Computed values

DFT-r2SCAN predicts that RbLiMnO₂ in #119 has a V/N of 14.8 Å^3/atom.

DFT-HSE06 predicts that ordered Mg₀.₂₅Cd₀.₇₅Te in #160 has a calculated E_gap of 1.86 eV.

Experiment gives TlTeF5 (Pnma) a volume of 17.93 Å³/atom (diffraction). DFT-PBEsol gives TlTeF₅ in #6 a V/N of 19.9 Å^3/atom.

PBEsol+DMFT at 600 K with a fixed double counting, paramagnetic gives Ca₂ThMn₄Si₄ in #139 (double counting: fixed, kelvin: 600) a DMFT-calculated electronic gap of the paramagnet of 0.0 eV, a largest long-time local moment (z component, paramagnetic DMFT) of 2.9 Bohr magnetons and a largest single-axis instantaneous local moment from dynamical mean-field theory of 3.24 Bohr magnetons.

DFT-PBE gives Sr2CoAl6 in Fm-3m an E_form of -0.20 eV atom⁻¹.

DFT-r2SCAN gives BaLaCo4P4 in P4/mmm an E_form of -0.93 eV atom⁻¹.

r2SCAN+rVV10 gives Cs2AlIO6 in Fm-3m a net spin moment of 0.00 Bohr magnetons per atom.

As measured, ZnAl2S4 (wurtzite, P63mc) has a density of 2.63 g/cm³ (prepared at 1100 C, pycnometry). r2SCAN+rVV10 gives ZnAl₂S₄ (zinc thioaluminate) in #7 a density ρ of 2.84 g/cm3, a ΔE vs. competing phases of 26 meV atom⁻¹ and a crystal binding energy relative to isolated atoms of 4.26 eV atom⁻¹.